First-principles data

β-BiNbO₄ by LC-ωPBE → calculated widest gap near the Fermi level 9.225 eV, calculated gap between filled and empty levels 9.225 eV [observed: optical gap 3.36 eV (at an unstated temperature, by diffuse reflectance, on a polycrystal)]
Hg₃AsS₄Br (P6₃mc, #186), substitutional Cu impurity at the Hg site, 1 out of 12 by DD-RSH-CAM (remark: doubtful) → calculated widest gap near the Fermi level 2.639 eV [observed: Hg3AsS4Br (P63mc): optical gap 2.43 eV (taken as an indirect gap, at room temperature, from a Tauc plot of absorption, on a single crystal)]